Computed values

orthorhombic YSbO$_{4}$ (Cmmm, No. 65) by vdW-DF-cx (remark: doubtful: it includes the strain energy of another functional's geometry) → formation energy -2.3 eV per atom
δ-Pd2Al3 (P-3m1) by WC → theoretical band gap 0.0 eV
cubic ScZrRuFe intermetallic (F$\bar{4}$3m, No. 216), -2.25% biaxial strain parallel to (001) by PET-OMat-S (machine-learned potential) → energy relative to the unstrained cell 15.04 meV/atom, mean in-plane stress, positive in tension -6.741 GPa
Rh3AsP (I212121) by r2SCAN → formation energy -0.6 eV per atom
tetragonal CrCo$_{4}$ intermetallic (I4/m, No. 87) by PBEsol (remark: doubtful) → density of states within about 0.4 eV of the Fermi level 1.446 states/eV per atom, spin polarisation near the Fermi level -19.33 %, shear modulus (Hill average) 133.8 GPa, Young's modulus (Hill average) 334.9 GPa, elastic constant C11 364.6 GPa, elastic constant C12 125.2 GPa
SrCuBiTe3 (P21/m) by AK13 (remark: doubtful) → hole mass (harmonic mean over directions) 1.023 m_e
monoclinic LuScAl$_{4}$S$_{8}$ (lutetium scandium aluminum sulfide) (C2/m, No. 12) by TM (remark: doubtful: it includes the strain energy of another functional's geometry) → formation energy -1.3 eV per atom
zinc-blende MgTe, -3.6% strain along [001], no Poisson relaxation by WC → theoretical smallest direct gap 2.378 eV; vs measured: unstrained MgTe (F-43m): band gap = 3.5 eV (quoted in the Experimental column of Table 1)
GaAl3P2Sb2 (R3m) by GAM → elastic constant C44 33.24 GPa, Poisson's ratio (Hill average) 0.235, Vickers hardness (empirical estimate) 5.470 GPa, longitudinal speed of sound in a polycrystal 5.305 km/s, transverse speed of sound in a polycrystal 3.124 km/s, elastic Debye temperature 350.2 K
cubic MnRh$_{2}$Al intermetallic (Fm$\bar{3}$m, No. 225) by OFR2 → volume 13 Å³ per atom
hexagonal FrLuTe$_{2}$ (francium lutetium telluride) (P6$_{3}$/mmc, No. 194) by HISS → electron effective mass 0.41 electron masses
tetragonal Mg$_{6}$ZnO$_{7}$ (magnesium zinc oxide) (I4/mmm, No. 139) by SevenNet-0 (machine-learned potential) → bulk modulus 141 GPa
tetragonal ScHf$_{2}$Rh$_{3}$ intermetallic (P4/mmm, No. 123) by AM05 → density of states within about 0.2 eV of the Fermi level 0.744 states/eV per atom
CaRu2P2 (I4/mmm), on the lattice of CaCo2P2 by PBEsol → density of states within about 0.2 eV of the Fermi level 0.392 states/eV per atom
orthorhombic Al$_{4}$BSb$_{5}$ (Imm2, No. 44) by N12 (remark: doubtful: it includes the strain energy of another functional's geometry) → formation energy 0.1 eV per atom
cubic Cs$_{2}$SiCl$_{6}$ (Fm$\bar{3}$m, No. 225) by MACE-MPA-0 (machine-learned potential) → formation energy -1.7 eV per atom
orthorhombic Fe$_{2}$RuIrSr$_{2}$Si$_{4}$ (C222, No. 21) by PBEsol → density of states within about 0.2 eV of the Fermi level 0.651 states/eV per atom, spin polarisation near the Fermi level -7.93 %, largest spin moment on one atom 0.254 μB
hexagonal VCrIr$_{3}$Mn$_{3}$ intermetallic (P$\bar{6}$m2, No. 187), uniaxial strain ε = +2% along [11$\bar{2}$0] by r2SCAN → lowest optical phonon at the zone centre (negative if imaginary) -59.92 cm⁻¹
trigonal BeCdHgSe$_{3}$ (beryllium cadmium mercury selenide) (P3m1, No. 156) by PBEsol → bulk modulus 56 GPa
monoclinic BiRb$_{2}$SbO$_{4}$ (C2, No. 5), uniaxial strain ε = -1.5% along [100] by PBEsol → static dielectric constant 11
HfTiSe2Te2 (P2/m) by rVV10 → formation energy -0.9 eV per atom
monoclinic Na$_{2}$MgZrSe$_{4}$ (sodium magnesium zirconium selenide) (P2/m, No. 10), +1% biaxial strain parallel to (010) by r2SCAN (remark: without LO-TO splitting) → highest zone-center phonon 272 cm⁻¹
tetragonal HfTaC$_{2}$ (hafnium tantalum carbide) (P4/mmm, No. 123) by r2SCAN (remark: doubtful: it includes the strain energy of another functional's geometry) → formation energy -1.0 eV per atom
InGa2P3 (Imm2) by r2SCAN → lowest optical phonon at the zone centre (negative if imaginary) 81.65 cm⁻¹, mean lattice thermal conductivity at 300 K 48.65 W/(m K), mean lattice thermal conductivity at 300 K with a single isotope of each element 50.46 W/(m K)